Calculated properties

Li₃Mg₃Ag₂ [Amm2], point defect Cd(Li) (site 1 of 2), 1 of 12 replaced
functional: DFT-PBEsol
substitution energy: -0.18 eV

Al₃PAsSb [P3m1], (112̄0) slab, 6.2 Å thick layer
functional: HSE06+D3(BJ)
conduction band minimum below the vacuum level: 4.85 eV

InGaPAs [Cm], (010) surface, 10.2 Å film
functional: DFT-r2SCAN
remark: doubtful: it includes the strain energy of another functional's geometry
γ_surf: 0.68 J/m^2

Si₆SnGe₅ [P31m]
functional: DFT-r2SCAN
mass per unit volume: 4.051 g cm⁻³
average distance from each atom to its closest neighbor: 2.400 angstrom
a-axis length: 6.860 angstrom
c: 6.541 angstrom
average nearest-neighbor distance around Ge (CN = 4): 2.431 angstrom
average nearest-neighbor distance around Sn (CN = 4): 2.583 angstrom

RuNiAgAl₂ [I4mm], point defect Al(Ag)⁰, calculated in a cell of 25 atoms
functional: DFT-PBE
density of states N(E) averaged over approximately EF ± 0.4 eV: 0.452 states/eV per atom

Cd₃SSe₂ [P3̄m1]
functional: DFT-PBEsol
remark: doubtful
density of states N(E) averaged over approximately EF ± 0.4 eV: 0.151 states/eV per atom

ordered InTe₀.₂₅Se₀.₅S₀.₂₅ [P3m1]
functional: PBE+D3(BJ)
a-axis length: 4.066 angstrom
c: 16.60 angstrom

Sc5InN6 [Cmmm], (010) surface, 20.5 Å film
functional: DFT-PBE
ionization potential: 3.92 eV

ordered W₀.₅Mo₀.₅Se₀.₅Te₁.₅ [P2₁/m], two-dimensional (2D) nanosheet, 2 layers thick
functional: rev-vdW-DF2
conduction band minimum below the vacuum level: 4.15 eV

LaScTa₂O₈ [I4̄]
functional: MACE-MPA-0 (machine-learned potential)
cell volume per atom: 12.9 Å³/atom

MoN [Amm2], point defect W(Mo), biaxial ε∥ = -3% on (101̄0), 25% W
functional: r²SCAN+rVV10
density of states N(E) averaged over approximately EF ± 0.4 eV: 0.508 states/eV per atom

CuGaI₄ [C2/m], two-dimensional (2D) nanosheet, 2 layers thick
functional: PBE+D3(BJ)
remark: doubtful
average distance from each atom to its closest neighbor: 2.758 angstrom

Sc₂YInO₆ [R3]
functional: SevenNet-l3i5 (machine-learned potential)
transverse sound velocity vt of the polycrystalline aggregate: 3.599 km/s
elastic Debye temperature θD: 510.8 K

Sc₃In₂GaN₆ [C2/m]
functional: DFT-PBE
hole eff. mass (directional harmonic avg.): 0.621 m0
GH: 114.4 GPa
VRH Young's modulus: 283.3 GPa
maximum phonon frequency at Γ (simulation cell): 571.6 cm-1

IrRh₂Al₃ [C2/m]
functional: DFT-PBEsol
min. internuclear distance: 2.565 angstrom

β-K2CO3 [C2/c], B substituting for C, 25% B
functional: LAK
total magnetization of the cell: 1 μB
highest spin magnetic moment among all atomic sites: 0.302 μB

BaTeS2 [P-421m]
functional: DFT-PBE
cell volume per atom: 27.7 Å³/atom

diamond-cubic Ge [Fd-3m], (111) surface, 16.4 Å film, hydrogen-capped
functional: PBE+rVV10L
calculated direct band gap: 0.284 eV

LiGaS2 [Pmn21], (100) surface, 17.1 Å film
functional: HSE06@PBE
ionization potential: 6.72 eV

MnZnF₄ [Cmmm], point defect V(Mn)⁰, calculated in a cell of 24 atoms
functional: DFT-PBE
remark: doubtful
highest spin magnetic moment among all atomic sites: 4.533 μB

La₃Co₄Sn₁₃ [Pm3̄n], point defect Sn(Co)⁰, 40 atoms per supercell, pure elements as reference
functional: DFT-PBE
remark: doubtful: it includes the strain energy of another functional's geometry
E_form: 3.31 eV

SnSSe [I4₁md], point defect In(Sn), 1 of 8 replaced
functional: DFT-PBEsol
calculated largest spacing between adjacent energy levels near the Fermi level: 0.324 eV
calculated E_LUMO − E_HOMO: 0.000 eV
observed: SnSSe (alloy, P-3m1): band gap 1.59 eV (nanostructure, diffuse reflectance)

orthorhombic PtSi [Pnma], (001) surface, 5.9 Å film
functional: DFT-PBEsol
γ_surf: 1.72 J/m^2

Hf₂Ti₃MoN₆ [Cm]
functional: PBEsol+SOC
calculated energy gap: 0.00 eV

TiPdSi2 [Pmc21], (010) surface, 4.8 Å film
functional: optB88-vdW
conduction band minimum below the vacuum level: 4.52 eV

ordered Al₀.₂₅Ga₀.₇₅As [Cm], (010) slab, 7.9 Å thick layer
functional: DFT-PBEsol
ionization potential: 5.23 eV

ordered TlCl₀.₅Br₀.₅ [R3̄m], (112̄0) slab, 9.1 Å thick layer
functional: DFT-HSE06
conduction band minimum below the vacuum level: 2.27 eV

Sc2TiSiO7 [Cm], (010) surface, 4.4 Å film
functional: SevenNet-0+D3(BJ) (machine-learned potential)
γ_surf: 1.60 J/m^2

TaMoCN [R3m], Ge substituting for C, 1 in 7
functional: PET-MAD-S 1.6 (machine-learned potential)
substitution energy: 2.44 eV

Co2GeSi [P21], (100) surface, 4.5 Å film
functional: PW91
remark: doubtful: it includes the strain energy of another functional's geometry
γ_surf: 1.56 J/m^2

Ti8C5 [R-3m], O substituting for C (site 3 of 3), 1 in 10
functional: DFT-PBEsol
density of states N(E) averaged over approximately EF ± 0.4 eV: 0.470 states/eV per atom

alpha-cristobalite SiO2 [P41212], (001) surface, 15.8 Å film
functional: PBE+D3(BJ)
conduction band minimum below the vacuum level: 4.08 eV
observed: SiO2 (phase not stated): electron affinity 0.9 eV